NaCaYF6 (sodium calcium yttrium fluoride) in P3, #143 by DD-RSH-CAM → calculated widest gap in the density of states around EF 13.62 eV, calculated energy separation between the highest filled and lowest empty states 13.62 eV
ScCd3InO6 (scandium cadmium indium oxide) in R3m, #160, Zn dopant on a Cd site (Zn_{Cd}) (site 2 of 3), 1 in 12 by DD-RSH-CAM → calculated widest gap in the density of states around EF 2.781 eV, calculated energy separation between the highest filled and lowest empty states 2.781 eV
hexagonal LaH3O3, neutral O self-interstitial (O_{i}), 28-atom cell by r2SCAN+D4 → calculated widest gap in the density of states around EF 4.336 eV, calculated energy separation between the highest filled and lowest empty states 4.336 eV
YSc4InN6 in P3m1, Cd substituting for Sc (site 3 of 4), 1 in 12 by DFT-HSE06 → calculated widest gap in the density of states around EF 1.909 eV, calculated energy separation between the highest filled and lowest empty states 0.000 eV
KLa2TaO6 (potassium lanthanum tantalum oxide) in C2/m, #12, F dopant on an O site (F_{O}) (site 1 of 4), 1 in 24 by DFT-HSE06 → calculated widest gap in the density of states around EF 4.062 eV, calculated energy separation between the highest filled and lowest empty states 1.142 eV, total spin magnetic moment of the cell 1 μ_B, largest single-site spin moment (m_max) 0.048 μ_B
Zn5S3Te2 in R3m, #160 by PBEsol0 → calculated widest gap in the density of states around EF 1.774 eV, calculated energy separation between the highest filled and lowest empty states 1.774 eV
Al2BPAs2 in P3m1 by WC → calculated widest gap in the density of states around EF 0.376 eV, calculated energy separation between the highest filled and lowest empty states 0.376 eV
Sc2MnTeO8 in Cmmm by DFT-HSE06 → calculated widest gap in the density of states around EF 2.204 eV, calculated energy separation between the highest filled and lowest empty states 2.204 eV, largest single-site spin moment (m_max) 2.784 μ_B
NaAgF2 (sodium silver fluoride) in P63/mmc, #194, neutral antisite Na on the Ag sublattice (Na_{Ag}), 32-atom cell by DFT-HSE06 → calculated widest gap in the density of states around EF 3.449 eV, calculated energy separation between the highest filled and lowest empty states 3.449 eV
ZnAlPS in R3m, #160 by DFT-HSE06 → calculated widest gap in the density of states around EF 3.022 eV, calculated energy separation between the highest filled and lowest empty states 3.022 eV
BaSi4O9 in P-6c2, Bi substituting for Si (6-fold site), 1 in 8 by DFT-PBEsol → calculated widest gap in the density of states around EF 3.510 eV, calculated energy separation between the highest filled and lowest empty states 0.179 eV
Zn3Mo2O9 (zinc molybdenum oxide) in P21/m, #11, H dopant on an O site (H_{O}) (site 7 of 7), 1 in 18 by DFT-r2SCAN (remark: doubtful) → calculated widest gap in the density of states around EF 2.027 eV
GaAl2N3 in P4/nmm by DFT (LDA) → calculated widest gap in the density of states around EF 2.072 eV, calculated energy separation between the highest filled and lowest empty states 2.072 eV; vs experiment: GaAl2N3 (alloy, P63mc): band gap 4.87 eV (film, optical transmittance and reflectance)
Cd2SnO4 (dicadmium stannate) in Pbam, #55, As dopant on a Cd site (As_{Cd}), 1 in 8 by DFT-r2SCAN → calculated widest gap in the density of states around EF 1.165 eV, calculated energy separation between the highest filled and lowest empty states 0.000 eV
wolframite-type indium orthovanadate, Nb dopant on a vanadium site (Nb_{V}), 1 in 4 by r2SCANh → calculated widest gap in the density of states around EF 3.063 eV, calculated energy separation between the highest filled and lowest empty states 3.063 eV
ZrI2 (zirconium(II) iodide), S dopant on an I site (S_{I}) (site 1 of 2) in a sheet, 1 in 24 by HISS → calculated widest gap in the density of states around EF 0.840 eV, calculated energy separation between the highest filled and lowest empty states 0.840 eV, total spin magnetic moment of the cell 1 μ_B, largest single-site spin moment (m_max) 0.678 μ_B
Cs2NaUCl6 in Fm-3m by DFT-r2SCAN → calculated widest gap in the density of states around EF 3.902 eV, calculated energy separation between the highest filled and lowest empty states 1.715 eV
InAl4P5 in I-4m2, neutral Al-on-In antisite, 50-atom cell by PBE0 → calculated widest gap in the density of states around EF 2.926 eV, calculated energy separation between the highest filled and lowest empty states 2.926 eV
Mg2PN3 in Cmc21, #36, Cd dopant on a P site (Cd_{P}), 12.5% Cd by TM → calculated widest gap in the density of states around EF 2.618 eV, calculated energy separation between the highest filled and lowest empty states 0.000 eV; vs experiment: undoped Mg2PN3 (Cmc21): optical gap 5.0 eV (at an unstated temperature, by diffuse reflectance spectroscopy)
Bi2Al4O9 in Pbam, As substituting for O (site 3 of 4), 1 in 18 by DFT-PBEsol (remark: doubtful) → calculated widest gap in the density of states around EF 0.699 eV
alpha-AgGaO2 in R-3m, Ge substituting for O, 1 in 14 by DFT-PBEsol → calculated widest gap in the density of states around EF 0.334 eV, calculated energy separation between the highest filled and lowest empty states 0.000 eV; vs experiment: undoped AgGaO2 (3-layer polytype, R-3m): band gap 2.5 eV (powder, diffuse reflectance)
Zr3TiO8 (zirconium titanium oxide) in Fmm2, #42, Hf dopant on a Zr site (Hf_{Zr}) (4-fold site), 1 in 6 by MVS → calculated widest gap in the density of states around EF 3.939 eV, calculated energy separation between the highest filled and lowest empty states 3.939 eV
CsHS2O7 in P-1, #2 by DFT (LDA) → calculated widest gap in the density of states around EF 5.335 eV, calculated energy separation between the highest filled and lowest empty states 5.335 eV
KYGeS4 in P21, #4 by DFT-HSE06 → calculated widest gap in the density of states around EF 3.515 eV, calculated energy separation between the highest filled and lowest empty states 3.515 eV; vs experiment: band gap 3.15 eV
GaAl6As7 (gallium aluminum arsenide) in R3, #146 by DFT-PBEsol → calculated widest gap in the density of states around EF 1.347 eV, calculated energy separation between the highest filled and lowest empty states 1.347 eV
Cu3Ga3Se2Te4 in Cc, #9 by DFT-HSE06 → calculated widest gap in the density of states around EF 1.083 eV, calculated energy separation between the highest filled and lowest empty states 1.083 eV
In2TiO5 (indium titanate) in Cmcm, #63, neutral In vacancy (V_{In}), 48-atom cell by DFT-HSE06 → calculated widest gap in the density of states around EF 2.177 eV, calculated energy separation between the highest filled and lowest empty states 2.177 eV, total spin magnetic moment of the cell 3 μ_B, largest single-site spin moment (m_max) 0.730 μ_B
ε-silver vanadium oxide by optB88-vdW → calculated widest gap in the density of states around EF 0.838 eV, calculated energy separation between the highest filled and lowest empty states 0.838 eV; vs experiment: Ag2V4O11 (C2/m): band gap 2.0 eV (nanostructure, diffuse reflectance)
Li2AlBS4 in I-4, Ge substituting for B, 1 in 8 by DFT-HSE06 → calculated widest gap in the density of states around EF 2.518 eV, calculated energy separation between the highest filled and lowest empty states 0.940 eV, total spin magnetic moment of the cell 1 μ_B, largest single-site spin moment (m_max) 0.203 μ_B
Sr2MnGe2O7 in P-421m, N substituting for O (site 2 of 3), 1 in 28 by PBE0 (remark: doubtful: the run may have ended in a false, metastable or unconverged electronic or spin state) → calculated widest gap in the density of states around EF 2.336 eV, calculated energy separation between the highest filled and lowest empty states 0.000 eV; vs experiment: undoped Sr2MnGe2O7 (P-421m): band gap 3.5 eV (powder, diffuse reflectance)
GeSi7 in P-4m2, #115 by DFT-HSE06 → calculated widest gap in the density of states around EF 1.073 eV, calculated energy separation between the highest filled and lowest empty states 1.073 eV
MgZn3O4 in Pmc21, N substituting for O (site 1 of 4), 6.25% N by DD-RSH-CAM (remark: doubtful) → calculated widest gap in the density of states around EF 3.711 eV; vs experiment: MgZn3O4 (alloy, P63mc): band gap 3.83 eV (film, optical absorption)